[PBEsol with the coupling to phonons] TiBe (Pm-3m): electronic heat capacity coefficient γel = 1.14 mJ/(mol K²)
[GGA-PBEsol] Ga2Ca (P63/mmc, no. 194): logarithmic average phonon frequency ω_log = 16.0 meV, product λ⟨ω²⟩ of EPC constant and mean square phonon frequency = 44 meV²
[r²SCAN] CuNa2P (Cmcm, no. 63): εs = 14.3
[r2SCAN+rVV10] TcAgO4 (I41/amd, no. 141): atomic volume = 15.0 Å³/atom; vs experimental value: TcAgO4 (I41/a): volume = 13.84 Å³/atom (100 K, diffraction)
[r²SCAN] WSnO3F2 (P1, no. 1): calculated Kane energy at the minimum direct band gap = 0.08 eV
[r²SCAN] Li8BaCd (R-3m): net spin moment = 0.00 μB per atom
[GGA-PBEsol] BaTi2P2O (P4/mmm): ΔEf = -1.71 eV per atom
[PBEsol, at 300 K with vibrations] L12 LaSn3 (Pm-3m): V(300 K) from PBEsol including phonons = 26.96 Å³/atom; vs experimental value: volume = 27.17 Å³/atom (diffraction)